Computed values

Compound	Symmetry	Case	Method	Result	lab value
mitrofanovite Pt3Te4	R-3m	+2% biaxial strain in the (0001) plane	r²SCAN+rVV10	calculated band gap 0.00 eV	unstrained Pt3Te4 (trigonal layered mitrofanovite, R-3m): band gap = 0 eV (metallic, no gap)
tantalum vanadium oxide TaVO5	P21/m, monoclinic	ε_[100] = -3%, uniaxial	GLLB-SC	hole mass (harmonic mean over directions) 2.259 m_e	-
Sn2TiGeS4Se4	C2, monoclinic	in the unit cell of Sn2SiGeS4Se4	DFT-r2SCAN	hole mass (harmonic mean over directions) 0.803 m_e	-
cadmium zinc titanium selenide CdZnTiSe4	I-4, tetragonal	-	PET-OMAD-S (machine-learned potential)	formation energy -0.68 eV per atom	-
SiSn	Pmm2, orthorhombic	-	r²SCAN+D3(BJ)-ATM	bulk modulus 62 GPa	-
HfGeO4	I41md, tetragonal	-	PBEsol+U	mean electron effective mass 0.32 electron masses	-
ScGaN2	P3m1	-	DFT-PBE	volume 13.2 Å³ per atom	-
bismuth oxide BiO2	P42/mnm, tetragonal	-	DFT-PBEsol	density of states within about 0.2 eV of the Fermi level 0.380 states/eV per atom	-